{"compound": "1T-NiLi2O2", "method": "DFT (PBEsol)", "maximum local spin moment [μ_B]": 1.519}
{"compound": "alpha-nickel(II) molybdate", "system": "Cr replacing Ni (site 2 of 2), 1/4 substitution", "method": "r2SCAN meta-GGA", "remark": "doubtful", "maximum local spin moment [μ_B]": 2.388}
{"compound": "RhKF6 (11-20) surface", "space_group": "R-3", "system": "3.7 Å thick film", "method": "r2SCAN meta-GGA", "maximum local spin moment [μ_B]": 1.125}
{"compound": "Mn3Cd2O8", "space_group": "C2/m", "method": "r2SCAN+rVV10", "remark": "not the ground state", "maximum local spin moment [μ_B]": 2.685}
{"compound": "U2O2Te", "space_group": "I4/mmm", "method": "r2SCAN meta-GGA", "maximum local spin moment [μ_B]": 2.273}
{"compound": "CrCsSe2 (11-20) surface", "space_group": "R-3m", "system": "5.8 Å thick film", "method": "r2SCAN meta-GGA", "maximum local spin moment [μ_B]": 3.250}
{"compound": "CuIrBa2O6", "space_group": "I4/m", "method": "r2SCAN meta-GGA", "remark": "not the ground state", "maximum local spin moment [μ_B]": 1.291}
{"compound": "Cs2AsBr5", "space_group": "I4mm", "system": "neutral Br vacancy (site 1 of 2), 32-atom cell", "method": "r2SCAN meta-GGA", "remark": "doubtful", "maximum local spin moment [μ_B]": 0.534}
{"compound": "GaCoMo4Se2S6", "space_group": "R3m", "method": "HSE06 hybrid DFT", "maximum local spin moment [μ_B]": 1.679}
{"compound": "Ba4SrAu", "space_group": "P21/m", "system": "Ga substituting for Au, 1 in 4", "method": "r2SCAN meta-GGA", "maximum local spin moment [μ_B]": 0.127}
{"compound": "Mg4Mn3CdS4Te4", "space_group": "Cm", "method": "HSE06 hybrid DFT", "maximum local spin moment [μ_B]": 4.524, "MgCdSTe–MgMnSTe mixing energy (Pmc21 endmembers as reference) [meV/atom]": -0.603}
{"compound": "Ca2MnN3", "space_group": "P-1", "system": "(001) surface, 11.5 Å film", "method": "HSE06 hybrid DFT", "maximum local spin moment [μ_B]": 1.389}
{"compound": "NbVO4", "space_group": "C2/c", "method": "TASK", "maximum local spin moment [μ_B]": 1.919}
{"compound": "Cr2MnAg2S6 (010) surface", "space_group": "C2/m", "system": "15.4 Å thick film", "method": "r2SCAN meta-GGA", "maximum local spin moment [μ_B]": 3.303}
{"compound": "FeSnMgF6", "space_group": "C2", "method": "HSE06 hybrid DFT", "maximum local spin moment [μ_B]": 3.565}
{"compound": "UO2Cl", "system": "two-dimensional crystal", "method": "TASK", "maximum local spin moment [μ_B]": 1.144}
{"compound": "Zn2CuP2O8", "space_group": "P-1", "method": "HSE06 hybrid DFT", "maximum local spin moment [μ_B]": 0.776}
{"compound": "BaDy2NiO5", "space_group": "Immm", "method": "HSE06 hybrid DFT", "maximum local spin moment [μ_B]": 4.933}
{"compound": "AgTbTe2", "space_group": "P-42_1m", "method": "HISS", "remark": "not the ground state", "maximum local spin moment [μ_B]": 6.024}
{"compound": "vesignieite BaH2Cu3V2O10", "space_group": "C2/m", "method": "r2SCAN meta-GGA", "remark": "not the ground state", "maximum local spin moment [μ_B]": 0.714}
{"compound": "CoC4N2H4Cl2", "space_group": "Cmmm", "system": "two-dimensional crystal, N = 3 layers", "method": "rVV10", "maximum local spin moment [μ_B]": 0.878}
{"compound": "dicobalt titanate", "space_group": "Imma", "method": "r2SCAN meta-GGA", "remark": "not the ground state", "maximum local spin moment [μ_B]": 2.632, "expt.": "Co2TiO4 (alloy, Fd-3m): ordered moment = 2.11 μB (for Co, 1.6 K, neutron powder diffraction)"}
{"compound": "GdZnAsO", "space_group": "P4/nmm", "method": "N12", "maximum local spin moment [μ_B]": 6.696}
{"compound": "VZrAt6", "space_group": "P-31m", "system": "neutral Zr antisite on the At site, 24 atoms per supercell", "method": "HSE06+D3(BJ)", "maximum local spin moment [μ_B]": 2.673}
{"compound": "Ba4ZrTaRu2O12", "space_group": "R-3m", "method": "HSE06 hybrid DFT", "maximum local spin moment [μ_B]": 1.164}
{"compound": "FeSrO2Cl", "space_group": "C2/m", "method": "r2SCAN+rVV10", "remark": "not the ground state", "maximum local spin moment [μ_B]": 3.922}
{"compound": "hexagonal zinc thioindate", "space_group": "P-3m1", "system": "Pb replacing In (6-fold site), 1/12 substitution", "method": "HSE06+D3(BJ)", "maximum local spin moment [μ_B]": 0.158}
{"compound": "NaMoF6", "space_group": "Fm-3m", "system": "(001) surface, 8.3 Å film", "method": "HSE06 hybrid DFT", "maximum local spin moment [μ_B]": 0.853}
{"compound": "gadolinium orthoniobate", "space_group": "P2/c", "method": "HSE06 hybrid DFT", "maximum local spin moment [μ_B]": 6.843}
{"compound": "AlMn2O6", "system": "slab model of the (10-10) surface, film thickness ~8 Å, plane indexed on the ordered lattice, Cr replacing the outermost Mn atoms", "method": "DFT (PBEsol)", "maximum local spin moment [μ_B]": 1.937}
{"compound": "Pd8MnV2", "system": "slab model of the (100) surface, film thickness ~13 Å, plane indexed on the ordered lattice, Ni replacing the outermost Pd atoms", "method": "DFT (PBEsol)", "remark": "doubtful", "maximum local spin moment [μ_B]": 3.714}
{"compound": "RbCuMnTeS", "space_group": "C2221", "method": "HSE06 hybrid DFT", "remark": "not the ground state", "maximum local spin moment [μ_B]": 4.429, "RbCuMnTe2–RbCuMnS2 mixing energy (I-4m2 endmembers as reference) [meV/atom]": 17.71}